First-principles data

We ran r2SCAN0 on PbFeO(BO3) (Pnma) and found that its volume is 12 Å³ per atom. When it is measured, the volume is 12.43 Å³/atom (diffraction).
When h-LuMnO3 (P63cm) is calculated with BEEF-vdW, the volume is 12 Å³ per atom. In experiments on LuMnO3 (P63cm), the volume is 11.98 Å³/atom (diffraction).
When the tungsten boride W5B21 (P63/m) is calculated with optB88-vdW, the volume is 9 Å³ per atom.
When the beryllium carbide Be2C (Fm-3m) is calculated with r2SCAN+D4, the volume is 7 Å³ per atom. Experimentally, Be2C (Fm-3m) has a volume of 6.77 Å³/atom (diffraction).
We ran HSE06 hybrid DFT on YGa intermetallic (Cmcm) and found that its volume is 24 Å³ per atom. When it is measured, the volume is 23.79 Å³/atom (diffraction).
We ran MS2 on altaite (PbTe) and found that its volume is 33 Å³ per atom. As measured, it has a volume of 29.18 Å³/atom (diffraction).
We ran DFT-LDA on A15 Cr3Ir and found that its volume is 12 Å³ per atom. In the lab, Cr3Ir (Pm-3n) shows a volume of 12.71 Å³/atom (diffraction).
When olivine Co2SiO4 is calculated with RPBE, the volume is 11 Å³ per atom. In the lab, Co2SiO4 (Pnma) shows a volume of 10.56 Å³/atom (300 K, diffraction).